[r2SCAN+D3(BJ)] monoclinic Si2H2Cl4 [P2_1/c]: a-axis length = 7.027 Å, cell parameter along the b axis = 6.514 Å, lattice constant c = 8.350 Å, density = 1.804 g/cm^3, average nearest-neighbor distance = 1.761 Å, cell angle beta (conventional cell) = 105.6 °
[r²SCAN] monoclinic La4IrO7 [C2/m], under 6 GPa pressure: a-axis length = 13.47 Å, cell parameter along the b axis = 3.918 Å, lattice constant c = 9.274 Å, density = 8.023 g/cm^3, average nearest-neighbor distance = 2.201 Å, shortest center-to-vertex distance in the O coordination polyhedron = 1.959 Å
[GGA-PBEsol] orthorhombic VCo5Ga6 [Immm], +3% biaxial strain parallel to (010): a-axis length = 4.155 Å, cell parameter along the b axis = 5.631 Å, lattice constant c = 12.47 Å, density = 8.694 g/cm^3, average nearest-neighbor distance = 2.477 Å, shortest center-to-vertex distance in the V coordination polyhedron = 2.550 Å
[HSE] orthorhombic BeSe2 [Pnnm], under 4 GPa pressure: a-axis length = 4.803 Å, cell parameter along the b axis = 5.800 Å, lattice constant c = 3.591 Å, density = 5.542 g/cm^3, average nearest-neighbor distance = 2.360 Å, shortest center-to-vertex distance in the Se coordination polyhedron = 2.344 Å
[GGA-PBEsol] LiTiRhSn [F-43m]: a-axis length = 6.220 Å, density = 7.631 g/cm^3, average nearest-neighbor distance = 2.693 Å
[r²SCAN] tetragonal KScRu2O6 [P4/mmm], under 6 GPa pressure: a-axis length = 3.885 Å, lattice constant c = 7.406 Å, density = 5.677 g/cm^3, average nearest-neighbor distance = 2.049 Å
[HSE] triclinic BaSi7P10 [P1]: a-axis length = 6.194 Å, cell parameter along the b axis = 8.125 Å, lattice constant c = 8.178 Å, density = 2.904 g/cm^3, average nearest-neighbor distance = 2.291 Å, shortest center-to-vertex distance in the P coordination polyhedron = 2.189 Å; vs expt.: a = 6.154, b = 8.042, c = 8.14 Å (single crystal, single-crystal X-ray diffraction, on the paper's own axes)
[r2SCAN+D3(BJ)] C18Br6 [Fdd2], at 3 GPa: a-axis length = 12.38 Å, cell parameter along the b axis = 21.00 Å, lattice constant c = 12.21 Å, density = 2.911 g/cm^3, average nearest-neighbor distance = 1.425 Å, shortest center-to-vertex distance in the C coordination polyhedron = 1.227 Å; vs expt.: C18Br6 (Fdd2): a = 13.647, b = 21.689, c = 12.508 Å (150 K, diffraction, on the paper's own axes)
[GGA-PBEsol] AgCu3In [P-1]: a-axis length = 4.827 Å, cell parameter along the b axis = 4.949 Å, lattice constant c = 6.730 Å, density = 9.452 g/cm^3, average nearest-neighbor distance = 2.551 Å
[HSE] monoclinic BaHfSb2O8 [C2/m], +1.5% biaxial strain parallel to (001): a-axis length = 9.011 Å, cell parameter along the b axis = 6.014 Å, lattice constant c = 7.928 Å, density = 5.314 g/cm^3, average nearest-neighbor distance = 1.953 Å, shortest center-to-vertex distance in the Hf coordination polyhedron = 2.021 Å
[HSE] monoclinic ordered BaLaCuSe1.5S1.5 [Pm]: a-axis length = 8.970 Å, cell parameter along the b axis = 4.202 Å, lattice constant c = 9.093 Å, density = 5.026 g/cm^3, average nearest-neighbor distance = 2.725 Å, cell angle beta (conventional cell) = 102.5 °
[r2SCAN+D3(BJ)] monoclinic C8H7NO2 [P2_1], under 0.5 GPa pressure (remark: doubtful: two programs disagree under rVV10): a-axis length = 3.764 Å